Computed values

formula & space group & system & method & remark & result & experimental value \\
\hline
Au1 Co2 S4 & I41/amd, no. 141 & - & r2SCAN+rVV10 & - & electronic DOS in a window of about ±0.4 eV centered on the Fermi energy 0.418 states/eV per atom & - \\
B31 RhGe & - & - & PET-OMAD-S (machine-learned potential) & - & atomic volume 14.8 Å³ per atom & volume = 15.01 Å³/atom (diffraction) \\
C1 Na1 & Immm, no. 71 & (010) slab, 13.5 Å slab & r2SCAN & - & EA 2.00 eV & - \\
CrCo5 & Cm & (010) surface, 4.9 Å film & MEAM (force field) & - & surface energy σ 1.99 J/m² & - \\
Rh1 Ru1 Si2 Sr2 & P-4m2, no. 115 & Ge_Si, doped with 6.25% germanium & HSE06 & doubtful: it relaxed to a cell whose proportions differ from the given one's by over 8% & electronic DOS in a window of about ±0.4 eV centered on the Fermi energy 0.443 states/eV per atom & - \\
F6 In1 Mo1 & R-3, no. 148 & Nb_Mo, substituted fraction x = 1/4 & PBEsol & doubtful: two programs disagree under PBEsol & substitution energy E_sub -1.69 eV & - \\
Ga2 Pd1 Pt1 Ti2 & P-6m2, no. 187 & Hg_Ga (next to 3 Pd, 2 Pt and 6 Ti), doped with 25% mercury & r2SCAN & - & lattice parameter a 4.470 Å; cell parameter along the c axis 5.404 Å; average distance from the impurity site to the 11 nearest atoms 2.804 Å; relative change in volume per atom 2.824 % & - \\
As1 Fe1 Te1 & P21/c, no. 14 & (110) slab, 8.2 Å slab & r2SCAN & doubtful: the gap is so narrow that the bands may be crossed or inverted & calculated band-gap energy 0.03 eV & - \\